Calculated properties

As measured, unstrained LiTaO3 (R3c) has a smallest direct gap of 4.9 eV (298 K). We ran HSE06@PBE on ferroelectric LiTaO3 (space group No. 161) ((0001)-plane biaxial strain: -1.5%) and found that its calculated direct band gap is 5.716 eV.
When K5AgS3 (space group P-62m) (on the lattice of K5AgSe3) is calculated with LDA, the calculated direct band gap is 0.919 eV.
We ran PBEsol on InB2AlP4 (space group No. 38) (under uniaxial strain of +2% in the [001] direction, other dimensions fixed) and found that its calculated direct band gap is 0.377 eV.
When MgZrTiO5 (space group No. 38) (shear strain of +1.5% between the [100] and [010] directions) is calculated with r2SCAN, the calculated direct band gap is 3.630 eV.
We ran r²SCANh on TiP2S6 (space group No. 43) and found that its calculated direct band gap is 2.349 eV.
Experimentally, unstrained HfSe2 (1T, P-3m1) has a smallest direct gap of 2.02 eV (reflectivity). When 1T-HfSe2 ((0001)-plane biaxial strain: +2%) is calculated with HSE06@PBE, the calculated direct band gap is 2.164 eV.
In the lab, ZnS (F-43m) shows a band gap of 3.7 eV (sphalerite, 0 K). We ran GW (G0W0@LDA) on zinc-blende ZnS and found that its calculated direct band gap is 3.390 eV.
In experiments on unstrained SiC (cubic, F-43m), the smallest direct gap is 6.0 eV (300 K). We ran r²SCAN+D3(BJ) on 14H-SiC (under uniaxial strain of +1.6% in the [1-100] direction, other dimensions fixed) and found that its calculated direct band gap is 3.288 eV.
We ran HSE06@PBE on dolomite-type MgCdC2O6 (space group R-3) (-1% biaxial strain in the (0001) plane) and found that its calculated direct band gap is 6.223 eV.
When Ga2Al4As3Sb3 (space group No. 8) is calculated with PBEsol, the calculated direct band gap is 0.384 eV.
We ran LDA on HfSSe (space group P3m1) and found that its calculated direct band gap is 1.000 eV.
When unstrained SiO2 (P42/mnm) is measured, the optical gap is 8.75 eV (single crystal, 290 K, optical absorption threshold). When beta-tridymite SiO2 (space group No. 194) (-1.2% strain applied along the [11-20] axis) is calculated with PBEsol, the calculated direct band gap is 5.412 eV.